Simulation summary

We ran GGA-PBE on orthorhombic BaSrTiPbO6 [Pmm2] and found that its volume is 14.7 Å³/atom. When FeB-type TiSi [Pnma] is calculated with r²SCAN, the volume is 14.7 Å³/atom. When orthorhombic ordered Hf0.25Zr0.75Al3 [Amm2] is calculated with GGA-PBE, the volume is 17.4 Å³/atom. We ran PBE+D3(BJ) on monoclinic Ta2PdSe6 [C2/m] and found that its volume is 21.4 Å³/atom. We ran MACE-MPA-0+D3(BJ) (machine-learned potential) on gahnite (ZnAl2O4) and found that its volume is 9.6 Å³/atom. In experiments on ZnAl2O4 (Fd-3m), the volume is 9.46 Å³/atom (diffraction). When Li2CdSn [Fm-3m] is calculated with MACE-MPA-0 (machine-learned potential), the volume is 18.9 Å³/atom. We ran GGA-PBE on monoclinic SnWO5 [Pm] and found that its volume is 13.9 Å³/atom. We ran GGA-PBE on cubic NaI [Fm-3m] and found that its volume is 34.9 Å³/atom. Experiment gives it a volume of 33.90 Å³/atom (diffraction). We ran DFT-LDA on hexagonal BN [P-6m2] and found that its volume is 8.6 Å³/atom. In the lab, BN (F-43m) shows a volume of 5.91 Å³/atom (diffraction). We ran PET-OMat-S (machine-learned potential) on TaNbAs2 [Cm] and found that its volume is 17.8 Å³/atom. We ran PET-OMat-S (machine-learned potential) on triclinic ordered Mg0.5Zn0.5Ge0.5Si0.5N2 [P1] and found that its volume is 11.3 Å³/atom. When RuCuAl4 [I422] is calculated with r²SCAN, the volume is 15.1 Å³/atom.